LAK gives HfO8Sn3 [Pmmm] a calculated direct band gap of 2.342 eV.

PBEsol gives CdH6Pt [R-3] (external pressure of 6 GPa) a direction-averaged hole mass m_h (harmonic mean) of 0.495 m_e.

GFN1-xTB (tight binding) gives willemite-II silicon nitride (ε_biax = -2.4% in the (111) plane) a conduction-band effective mass of 0.76 m_e. When Si3N4 (amorphous) is measured, the electron mass is 0.5 m_e (film, approximate value).

r2SCAN predicts that CrTiMoN3 [P3m1] has a mean density of states in a window of roughly ±0.2 eV centred on E_F of 0.424 states/eV per atom, a spin polarization near the Fermi level of -23.71 % and a maximum local spin moment of 2.634 μ_B.

HSE06@PBE gives CdGeMgO6Pb [R3] a calculated band gap E_g of 1.86 eV.

SevenNet-l3i5 (machine-learned potential) gives MoNTi [P3m1] a bulk modulus K of 276 GPa.

r2SCAN gives Au3CuSn4 [P2/m] (uniaxial [001] strain of -3%) a mean density of states in a window of roughly ±0.2 eV centred on E_F of 0.307 states/eV per atom, a strain energy of 4.301 meV per atom and a tension-positive uniaxial stress of -2.191 GPa.

PET-OMAD-S (machine-learned potential) predicts that HfZr5Ti4Si6 [Amm2] (+3% biaxial strain in the (001) plane) has a strain energy of 21.45 meV per atom and a mean in-plane normal stress in the tension-positive convention of 6.469 GPa.

WC predicts that ordered Sc0.75In0.25N [P4/mmm] has a calculated direct band gap of 0.300 eV.

EAM (force field) predicts that AgAlCu2 [R-3m] (external pressure of 16 GPa) has a volume of 12.8 A^3/atom.

MS2 predicts that zinc-blende GaP [F-43m] has an enthalpy of formation of -0.41 eV per atom. In the lab, it shows a formation enthalpy of -24.8 kcal/mol, or -0.538 eV/atom (sphalerite, 298 K, from cell with red phosphorus, emf).

LDA gives Hf4AlGeC2 [P-6m2] an enthalpy of formation of -0.83 eV per atom.

LDA predicts that SbSe5Ta [I4mm] has a volume of 43.6 A^3/atom.

PBE predicts that ordered Mg0.75Zn0.25O [R-3m] (uniaxial [0001] strain of +1%, laterally clamped) (remark: doubtful) has a tension-positive uniaxial stress of 3.519 GPa.

PBEsol gives As2B2GaP [P3m1] a direction-averaged hole mass m_h (harmonic mean) of 0.247 m_e.

PET-OMAD-S (machine-learned potential) gives AlMg7 [P-6m2] a volume of 21.5 A^3/atom.

PBE predicts that CaO8Pt3Zn [R3m] has a volume of 12.8 A^3/atom.

PBE predicts that kesterite Cu2HgSe4Sn (ε_biax = +2% in the (001) plane) has a lattice constant a of 5.998 angstrom, a lattice parameter c of 11.55 angstrom, a crystal density of 6.093 g/cm^3, an average distance from each atom to its closest neighbor of 2.504 angstrom, a shortest Cu–X distance (X in the first shell) of 2.437 angstrom and a longest Cu–neighbour distance in the first coordination sphere of 2.471 angstrom. In the lab, unstrained Cu2HgSe4Sn (tetragonal, I-42m) shows a density of 6.514 g/cm³ (calculated from X-ray lattice parameters).

PBE gives GeIrNb [Pnma] (ε_biax = +0.75% in the (001) plane) a volume of 16.0 A^3/atom. Measurements on unstrained GeIrNb (Pnma) find a volume of 15.52 Å³/atom (diffraction).

PBEsol0 predicts that CdI2-type tin(IV) selenide (ε_biax = +1.5% in the (0001) plane) has a calculated direct band gap of 1.594 eV. Measurements on unstrained SnSe2 (CdI2 type (C6), P-3m1) find a smallest direct gap of 1.62 eV (direct transition, optical absorption).

WC gives TaNbC2 [Pmmn] (remark: doubtful) a mean density of states in a window of roughly ±0.2 eV centred on E_F of 0.332 states/eV per atom.

r2SCAN predicts that GaIn5N6 [P-6m2] has a volume of 14.3 A^3/atom.

HSE06 predicts that cubic STO [Pm-3m] (ε_biax = -1% in the (001) plane) has a calculated direct band gap of 3.649 eV. In the lab, unstrained SrTiO3 (perovskite, Pm-3m) shows a smallest direct gap of 3.75 eV (ellipsometry).

PET-OMat-S (machine-learned potential) gives AuLi [P63/mmc] (on the lattice of AuSn) (remark: without LO-TO splitting) a highest-frequency Γ mode without LO–TO splitting of 231 cm^-1.

LDA gives Mo2S2SeTe [P3m1] a calculated band gap E_g of 0.24 eV.

CHGNet 0.3.0 (machine-learned potential) gives zinc silicon nitride [R3m] a volume of 10.8 A^3/atom.

revPBE predicts that AgInO3 [R3m] (remark: doubtful: it includes the strain energy of another functional's geometry) has an enthalpy of formation of -0.49 eV per atom.

PET-OMat-S (machine-learned potential) predicts that As5B2Ga3 [R3m] has an enthalpy of formation of -0.01 eV per atom.

optB88-vdW predicts that rock-salt yttrium monosulfide [Fm-3m] has an elastic stiffness coefficient c44 of 23.13 GPa, a Poisson's ratio from the Hill-averaged bulk and shear moduli of 0.294, a polycrystalline longitudinal elastic wave velocity v_l of 5.755 km s⁻¹, a polycrystalline transverse sound velocity of 3.108 km s⁻¹ and a Debye temperature from elastic wave velocities of 373.3 K. Experimentally, it has a C44 of 30 GPa, a Poisson's ratio of 0.284 (single crystal, isotropic average of ultrasonic single-crystal elastic constants), a longitudinal speed of sound of 5.794 km/s (single crystal, isotropic average of ultrasonic single-crystal elastic constants), a transverse speed of sound of 3.181 km/s (NaCl type, polycrystal) and a Debye temperature of 358 K (single crystal, calorimetric, low-temperature specific heat).

MEAM (force field) gives B1 niobium monocarbide (+1.6% (001) biaxial strain, out-of-plane dimension fixed) (remark: without LO-TO splitting) a highest-frequency Γ mode without LO–TO splitting of 540 cm^-1. Experiment gives unstrained NbC (Fm-3m) a zone-centre TO phonon of 17 THz (zone-centre optical mode, TO and LO not distinguished).

PBEsol gives Ag2Cu3Se4 [P-43m] (+0.8% biaxial strain in the (001) plane) a strain energy of 0.367 meV per atom and a mean in-plane normal stress in the tension-positive convention of 0.367 GPa.

PBEsol predicts that an isolated sheet of zirconium nitride chloride (biaxial in-plane strain ε = -2.4%) has an E_vac − E_CBM of 4.28 eV.